DFT results

Within r2SCAN+D3(BJ), Ti2SnAsTe2 (P-4m2, No. 115) is found to have an atomic volume of 20.8 Å^3/atom.
Within PET-OMAD-S (machine-learned potential), SnSi5 (I-4m2) (at 4.5 GPa) is found to have an atomic volume of 21.0 Å^3/atom.
Within DFT-PBEsol, Mo2IrSi3 (P4/mmm, No. 123) (+2% isotropic strain within the (110) plane) is found to have an atomic volume of 13.7 Å^3/atom.
Within DFT-PBEsol, monoclinic Ag2CO3 (at 7.5 GPa) is found to have an atomic volume of 11.1 Å^3/atom. Measurements on Ag2CO3 (P21/m) at ambient pressure find a volume of 12.57 Å³/atom (diffraction).
LaMn2AlGaC (P4mm) was studied in DFT-PBEsol, where its atomic volume equals 14.6 Å^3/atom.
Within hybrid DFT (HSE06), PbGe12Si3 (P3m1, No. 156) is found to have an atomic volume of 23.3 Å^3/atom.
Within r2SCAN+D3(BJ), InS (R3m) is found to have an atomic volume of 26.4 Å^3/atom. Experimentally, InS (Pnnm) has a volume of 23.29 Å³/atom (diffraction).
AuSb2 (Pnnm, No. 58) was studied in SCAN+rVV10, where its atomic volume equals 25.6 Å^3/atom. In experiments on AuSb2 (Fm-3m), the volume is 24.57 Å³/atom (diffraction).
MgSc2ZrN4 (I-42m, No. 121) was studied in DFT (r2SCAN), where its atomic volume equals 14.4 Å^3/atom.
Nb2PdC (R-3m) was studied in DFT (r2SCAN), where its atomic volume equals 14.4 Å^3/atom.
Within DFT-PBEsol, NbWRu6Si4 (I4/mmm, No. 139) (ε_[001] = -0.5%, uniaxial) is found to have an atomic volume of 13.1 Å^3/atom.
Within hybrid DFT (HSE06), Ba3Mg3AsP2H3 (R3) is found to have an atomic volume of 21.6 Å^3/atom.
CaC2N2Se2 (C2/c, No. 15) was studied in DFT (LDA), where its atomic volume equals 17.0 Å^3/atom.
Within HSE12s, ScMnCo4 (F-43m) is found to have an atomic volume of 15.5 Å^3/atom.
Within DFT-PBEsol, ordered Ca2PCl0.5I0.5 (R-3m, No. 166) is found to have an atomic volume of 26.5 Å^3/atom.
Within DFT-PBEsol, TiRhIr2Al8 (P4/mmm, No. 123) is found to have an atomic volume of 17.5 Å^3/atom.
Within GFN1-xTB (tight binding), gamma-CuBr (F-43m, No. 216) is found to have an atomic volume of 24.5 Å^3/atom. Experiment gives it a volume of 23.09 Å³/atom (diffraction).
ordered Mg0.5Hg1.5La (P4/mmm, No. 123) was studied in DFT-PBEsol, where its atomic volume equals 25.1 Å^3/atom.
ScCuAg2 (P4mm, No. 99) was studied in SevenNet-0 (machine-learned potential), where its atomic volume equals 17.5 Å^3/atom.
Within DFT (LDA), CaNi3In2 (P6/mmm, No. 191) is found to have an atomic volume of 16.5 Å^3/atom.
Within DFT-PBEsol, In3Ga2Al2As7 (R3m, No. 160) is found to have an atomic volume of 25.0 Å^3/atom.
B2NP (Pmn21, No. 31) was studied in PBEsol+D3, where its atomic volume equals 8.6 Å^3/atom.
ordered Sn0.2Ge0.6Si0.2 (Imm2, No. 44) was studied in DFT (r2SCAN), where its atomic volume equals 24.5 Å^3/atom.
zinc-blende BeS (ε_[110] = -1%, uniaxial) was studied in DFT-PBEsol, where its atomic volume equals 14.1 Å^3/atom.